{"formula": "orthorhombic Ba2FeNbO6", "sg": "Amm2", "case": "(001) in-plane biaxial strain of +1.6%", "xc": "SevenNet-0 (machine-learned potential)", "strain energy E_s [meV/atom]": 5.284, "avg. in-plane stress (+ = tension) [GPa]": 3.643}
{"formula": "tetragonal Si2CGe", "sg": "I-42d", "case": "(001) in-plane biaxial strain of +2%", "xc": "GFN1-xTB (tight binding)", "electron band mass [m₀]": 0.33}
{"formula": "trigonal ScCuS2", "sg": "P3m1", "case": "-2.4% uniaxial strain parallel to [0001]", "xc": "r²SCAN", "computed band gap [eV]": 1.2, "experimental value": "unstrained ScCuS2 (P3m1): band gap 2.05 eV (powder, diffuse reflection spectroscopy)"}
{"formula": "γ-MoC", "sg": "P-6m2", "case": "under 3 GPa", "xc": "PBE", "computed band gap [eV]": 0.0, "experimental value": "MoC (NaCl type, Fm-3m) at ambient pressure: band gap 0 eV (a metal, no gap)"}
{"formula": "monoclinic WMoO6", "sg": "P21", "xc": "HSE06", "computed band gap [eV]": 2.3}
{"formula": "orthorhombic Ba3SrBi2", "sg": "Immm", "xc": "PBE", "lattice parameter a [Å]": 5.315, "lattice parameter b [Å]": 5.360, "cell parameter along the c axis [Å]": 19.01, "calculated density [g/cm3]": 5.627, "average distance from each atom to its closest neighbor [Å]": 3.624, "minimum first-shell coordination distance d_min of Ba [Å]": 3.600}
{"formula": "tetragonal AlPO4", "sg": "I-4", "case": "(001) in-plane biaxial strain of -0.75%", "xc": "r²SCAN", "atomic volume [Å³/atom]": 15, "experimental value": "unstrained AlPO4 (I-4): volume 12.94 Å³/atom (diffraction)"}
{"formula": "hexagonal NiTe", "sg": "P63/mmc", "case": "lattice fixed to that of CrTe", "xc": "PET-OMat-S (machine-learned potential)", "remark": "without LO-TO splitting", "highest optical phonon frequency at Γ [cm⁻¹]": 69}